First-principles data

Formula	Space group	Case	Functional	Remark	Result	expt.
BaZnIn₃	I4mm	-	r2SCAN	-	formation energy -0.5 eV/atom	-
ordered In₀.₇₅Al₀.₂₅P₀.₂₅As₀.₇₅	R3m	-	r2SCAN	-	volume 26 Å³/atom	-
SnGeSiO₆	P312	-3% biaxial strain parallel to (0001)	SevenNet-l3i5 (machine-learned potential)	-	volume 10 Å³/atom	-
TaW₂N₃	R32	-	MS-B86bl	-	volume 10 Å³/atom	-
CrVO4-type InPO₄	-	-	PBEsol	-	volume 13 Å³/atom	volume = 11.75 Å³/atom (diffraction)
ZnAg	I4₁/amd	-	r2SCAN	-	volume 16 Å³/atom	ZnAg (Pm-3m): volume = 15.72 Å³/atom (diffraction)
ScZnGaAl	Pmmm	-	LDA	-	density of states within about 0.2 eV of the Fermi level 0.296 states/eV per atom; mean Fermi velocity 7.547 10⁵ m/s	-
ordered Sn₀.₅Ge₀.₂₅Si₀.₂₅	Pmm2	-2.25% axial strain in the [010] direction	BLYP	-	density of states within about 0.2 eV of the Fermi level 0.108 states/eV per atom; energy relative to the unstrained cell 3.424 meV/atom; uniaxial stress, positive in tension -1.678 GPa	-
Mn2FePb	P4/mmm	-	LDA	-	density of states within about 0.2 eV of the Fermi level 1.157 states/eV per atom; mean Fermi velocity 1.720 10⁵ m/s; spin polarisation near the Fermi level -7.62 %; largest spin moment on one atom 2.424 μB	-
AgIrS2	R3m	-	PBEsol	doubtful: the gap is so narrow that the bands may be inverted	hole mass (harmonic mean over directions) 1.005 m_e	-
MnAu₅	Cmmm	-	PBEsol	without LO-TO splitting	highest zone-center phonon frequency 174 cm-1	-
Ca2PtN2	I4/mmm	-	LDA	-	formation energy -0.9 eV/atom	-
GeBiTe3	R-3	-	PET-OMat-S+D3(BJ) (machine-learned potential)	-	elastic constant C44 14.55 GPa; Poisson's ratio (Hill average) 0.276	-
Zn₃NF₃	Pm3̄m	-	PBEsol	-	hole mass (harmonic mean over directions) 0.709 m_e; shear modulus (Hill average) 56.29 GPa; Young's modulus (Hill average) 149.0 GPa; elastic constant C11 220.7 GPa; elastic constant C12 100.3 GPa	-
La2Al2O2Se3S	Pmc21	-	PBEsol	-	mean electron effective mass 0.65 m_e	-
KVCl₃	P6₃/mmc	-	HSE06	not the ground state	net magnetic moment 0.6 μB/atom	-
YNbGe	P4/nmm	-	PET-OMat-S (machine-learned potential)	-	formation energy -0.7 eV/atom	-
W₃Cr	Pm3̄n	-	HSE06	doubtful	density of states within about 0.2 eV of the Fermi level 0.138 states/eV per atom	-
Sc₆SbAs₂Se₃	C2/m	-	BEEF-vdW	-	volume 22 Å³/atom	-
Cu₂ZnSiSSe₃	Cm	-0.8% biaxial strain parallel to (001)	r2SCAN+D3(BJ)	-	calculated band gap 1.1 eV	-
ordered Na₀.₅Li₀.₅InTe₂	I4̄	applied [001]–[100] shear of +3%	PBEsol	without LO-TO splitting	highest zone-center phonon frequency 276 cm-1	-
ZnIn₂GeO₆	R3̄	-	DD-RSH-CAM	-	calculated smallest direct gap 4.396 eV	-
Ti₂CrH₂	I4/mmm	-	RPA@r2SCAN	-	formation energy -0.2 eV/atom	-
K2HgSiSe4	I-42m	-	HSE06	-	formation energy -0.9 eV/atom	-
Sc₂AlN₃	I4/mmm	-1% biaxial strain parallel to (001)	PBEsol	-	volume 10 Å³/atom	-
MgZnS2	I-42d	-	MS1	-	volume 21 Å³/atom	-
Na₂PbGeCl₆	R3	-	HSE06	-	density 2.977 g/cm³; mean distance to the nearest neighbour 2.600 Å; lattice constant a 7.300 Å; lattice constant c 19.53 Å; mean distance from the Na site to its 6 nearest neighbours 2.847 Å	-
SrCa2MgO4	Cmmm	-	LDA	doubtful: it includes the strain energy of another functional's geometry	formation energy -3.2 eV/atom	-
BaPtGe₃	I4mm	-	HSE06	-	calculated band gap 0.0 eV	-
MnCo2Al	Fm-3m	+1.2% biaxial strain in the (111) plane	r2SCAN	-	volume 12 Å³/atom	-
Zr₄CN₂	I4̄m2	-	r2SCAN+D3(BJ)-ATM+SOC	-	volume 14 Å³/atom	-
ZrVBr₆	P3̄1m	-	LDA+U	-	largest spin moment on one atom 2.531 μB	-